Calculated properties

Mg2Pb5S5Se2 (Cm)
functional: DFT (r2SCAN)
mean atomic volume: 25 Å^3/atom

Ta$_6$W$_5$Mo (Immm, no. 71)
functional: hybrid DFT (HSE06)
mean atomic volume: 17 Å^3/atom

Mg$_2$Ag$_3$PdAl$_4$ (P1, no. 1), ε_[100] = +1.6%, uniaxial
functional: DFT-PBEsol
mean atomic volume: 17 Å^3/atom

Fe1 Ga1 Ir2 Pd1 Ti2 Zn1 (I2₁2₁2₁)
functional: DFT-PBEsol
mean atomic volume: 14 Å^3/atom

GaAs$_5$ (Cc, no. 9), under 8 GPa
functional: optB88-vdW
mean atomic volume: 20 Å^3/atom

Sc$_2$TiN$_3$ (Cmmm, no. 65)
functional: hybrid DFT (HSE06)
mean atomic volume: 11 Å^3/atom

FeSeO (P2$_1$/c, no. 14), under 15 GPa
functional: SOGGA
mean atomic volume: 11 Å^3/atom

rock-salt InP (Fm-3m), -0.5% biaxial strain in the (001) plane
functional: DFT (r2SCAN)
mean atomic volume: 21 Å^3/atom
measured: unstrained InP (F-43m): volume 25.03 Å³/atom (diffraction)

NpSi$_3$ (P4/mmm, no. 123), +2.4% (001) biaxial strain
functional: DFT (r2SCAN)
mean atomic volume: 17 Å^3/atom

C6H14Fe2N4O4Te2 (P-1)
functional: r2SCAN+rVV10
mean atomic volume: 11 Å^3/atom

CTe2 (R-3m)
functional: HSE06+D3
mean atomic volume: 40 Å^3/atom

TaCuAl (Imma)
functional: hybrid DFT (HSE06)
mean atomic volume: 14 Å^3/atom

Ta$_2$WMo$_6$ (C2/m, no. 12), ε_[001] = -1%, uniaxial
functional: hybrid DFT (HSE06)
mean atomic volume: 16 Å^3/atom

carbonyl sulphide (R3m, no. 160), under 1 GPa
functional: PET-OMat-S+D3(BJ) (machine-learned potential)
mean atomic volume: 19 Å^3/atom

Ba2CdGe2O7 (P-421m)
functional: DFT (r2SCAN)
mean atomic volume: 17 Å^3/atom

Nb$_3$MnFe$_2$ (P4/mmm, no. 123)
functional: PET-OMat-S (machine-learned potential)
mean atomic volume: 15 Å^3/atom